At the PW91 level, the (010) surface of In3PAsSb (Imm2) (4.4 Å film) shows a VBM depth below vacuum of 4.80 eV. At the GGA-PBE level, alpha-CsCl (Pm-3m) shows a ⟨ε<sub>∞</sub>⟩ of 2.921, a mean long-wavelength refractive index of 1.709 and a signed birefringence (n<sub>ε</sub> − n<sub>ω</sub>) of 0.000. Experimentally, it has an electronic permittivity of 2.6 (CsCl type, infrared reflectivity oscillator fit) and a refractive index of 1.639 (powder, at 589 nm, grain immersion in white light). According to SevenNet-l3i5 (machine-learned potential), monoclinic ordered AlAs<sub>0.875</sub>Sb<sub>0.125</sub> (C2) has a K<sub>0</sub> of 62 GPa. At the LDA level, the half-Heusler MgCuSn(110) surface (4.4 Å thick) (remark: doubtful) shows an average DOS within approximately ±0.2 eV of the Fermi level of 0.499 states/eV per atom. According to GGA-PBEsol, tetragonal CuZn intermetallic (P4/mmm) has an average DOS within approximately ±0.4 eV of the Fermi level of 0.253 states/eV per atom. According to GGA-PBE, the (11-20) surface of alpha-LiGaO2 (R-3m) (8.7 Å film) has an E<sub>vac</sub> − E<sub>CBM</sub> of 3.34 eV. At the HSE06+D3(BJ) level, a (100) film of Ga<sub>2</sub>O<sub>3</sub> (gallium oxide) (around 12 angstroms thick, outermost gallium swapped out for indium) shows an E<sub>vac</sub> − E<sub>CBM</sub> of 3.99 eV. According to r²SCAN, a sulfur dopant on an arsenic site (S<sub>As</sub>) in chalcopyrite ZnSnAs<sub>2</sub> (25% S doping) has a c-axis lattice parameter of 12.03 Å, an average distance from the dopant site to its 4 nearest neighbors of 2.526 Å and a ΔV<sub>atom</sub>/V<sub>atom</sub> of -1.473 %. At the HSE06@PBE level, the orthorhombic ordered Ge<sub>0.25</sub>Si<sub>0.75</sub>(110) surface (Cmcm) (hydrogen-terminated film, 19.0 Å thick) shows a calculated band gap E<sub>g</sub> of 1.31 eV. According to GGA-PBE, tetragonal Sr<sub>2</sub>ZrRuO<sub>6</sub> (strontium zirconium ruthenium oxide) (I4/m) (remark: doubtful: it includes the strain energy of another functional's geometry) has an E<sub>form</sub> of -2.54 eV atom⁻¹. According to r²SCAN, the (010) surface of WMo2 (Fmmm) (11.1 Å film) has a vacuum work function of 4.58 eV. According to GGA-PBEsol, monoclinic SnWO<sub>5</sub> (tin tungsten oxide) (Cm) has an atomic volume of 12.7 Å³ per atom. According to PBE+D3(BJ), monoclinic ZrSnTe<sub>4</sub> (zirconium tin telluride) (P2/m) has a unit-cell edge length a of 6.344 Å, a b-axis length of 3.904 Å, a c-axis lattice parameter of 7.332 Å, a density of 6.587 g cm⁻³, a nearest-neighbor distance averaged over all atoms of 2.898 Å and a lattice angle β of the conventional cell of 90.77 °. According to GGA-PBE, the (11-20) surface of YScInN3 (P3m1) (5.0 Å film) has a specific surface energy of 2.11 J m-2. At the HSE06@PBE level, orthorhombic ordered K<sub>0.5</sub>Rb<sub>0.5</sub>SrCl<sub>3</sub> (Cmmm) shows a calculated band gap E<sub>g</sub> of 6.11 eV. At the vdW-DF2 level, a sheet of monoclinic ordered W<sub>0.5</sub>Mo<sub>0.5</sub>Se<sub>1.5</sub>Te<sub>0.5</sub> (C2/m) (N = 2 layers) shows an E<sub>vac</sub> − E<sub>CBM</sub> of 3.76 eV. At the revPBE+D3(BJ) level, the (100) surface of InGa2As3 (Imm2) (6.1 Å film) shows a calculated band gap E<sub>g</sub> of 0.29 eV. According to LDA+SOC, a sheet of monoclinic NbWS<sub>4</sub> (niobium tungsten sulfide) (Pm) (N = 2 layers) has a vacuum work function of 6.18 eV. According to r2SCAN+rVV10, monoclinic Mo<sub>3</sub>Co<sub>3</sub>Sn<sub>2</sub>Si<sub>2</sub> (molybdenum cobalt tin silicide) (Pm) has an atomic volume of 15.1 Å³ per atom. According to GGA-PBE, trigonal Al<sub>6</sub>As<sub>5</sub>P (P31m) has a calculated band gap E<sub>g</sub> of 1.76 eV. According to GGA-PBEsol, a neutral bromine monovacancy (V<sub>Br</sub>) in tetragonal ordered KBr<sub>0.5</sub>Cl<sub>0.5</sub> (P4/mmm) (32-atom supercell, elemental reference states) has a formation enthalpy of 4.21 eV. At the GGA-PBEsol level, HfN (Immm) shows an average DOS within approximately ±0.4 eV of the Fermi level of 0.293 states/eV per atom, a direction-averaged ω<sub>p</sub> of 9.368 eV and a direction-averaged ρλ of 6.449 10⁻¹⁶ Ω m². Experiment gives HfN (Fm-3m) a plasma energy of 8.09 eV (film, 295 K, Drude-Lorentz fit to published optical spectra). According to r²SCAN, cubic Zr<sub>4</sub>Co<sub>7</sub>Si<sub>6</sub> (zirconium cobalt silicide) (Im-3m) has an average DOS within approximately ±0.4 eV of the Fermi level of 0.343 states/eV per atom. According to GGA-PBE, tetragonal CoPtCu<sub>6</sub> intermetallic (P4/mmm) has a unit-cell edge length a of 3.693 Å and a c-axis lattice parameter of 7.257 Å. According to r2SCAN+D3(BJ)-ATM, the (11-20) surface of KO3Br (R3m) (17.8 Å film) has a VBM depth below vacuum of 6.66 eV. At the GGA-PBEsol level, the monoclinic In<sub>2</sub>Al<sub>2</sub>S<sub>5</sub>O(100) surface (C2) (18.1 Å thick) shows a nearest-neighbor distance averaged over all atoms of 2.223 Å, a height difference between the highest and lowest nuclei in the film of 16.74 Å and a shortest interatomic distance of 1.897 Å. At the GGA-PBE level, the rutile VO<sub>2</sub>(100) surface (6.9 Å thick) shows a net magnetization of 0.33 Bohr magnetons per atom. At the GGA-PBE level, Sr2MgWO6 (I4/m) (remark: doubtful: it includes the strain energy of another functional's geometry) shows an E<sub>form</sub> of -2.78 eV atom⁻¹. According to GGA-PBEsol, tetragonal ordered Hf<sub>0.5</sub>Ti<sub>0.5</sub>O<sub>2</sub> (I4<sub>1</sub>/a) has a low-frequency dielectric constant of 31.2. In experiments on Hf0.5Ti0.5O2 (phase not stated), the static permittivity is 34.6 (ceramic, furnace-cooled (low) form). At the PBE+D3(BJ) level, O substituting for Cl in BiTeCl (P63mc) (1 in 8) (remark: doubtful: the moment doesn't fit the electron count, so bands are partly filled on this k-mesh) shows a total magnetic moment per cell of 0.890 μB and a largest local spin magnetic moment μ<sub>spin</sub> of 0.289 μB. At the GGA-PBE level, a boron dopant on a silicon site (B<sub>Si</sub>) in tetragonal ordered HfSn<sub>0.5</sub>Si<sub>0.5</sub>O<sub>4</sub> (I-4m2) (1 of 4 replaced) (remark: doubtful: the moment doesn't fit the electron count, so bands are partly filled on this k-mesh) shows a total magnetic moment per cell of 0.557 μB and a largest local spin magnetic moment μ<sub>spin</sub> of 0.091 μB. At the GGA-PBE level, cubic ordered Na<sub>0.75</sub>Li<sub>0.25</sub>F (Pm-3m) shows a ⟨ε<sub>∞</sub>⟩ of 1.898, a mean long-wavelength refractive index of 1.378 and a signed birefringence (n<sub>ε</sub> − n<sub>ω</sub>) of 0.000.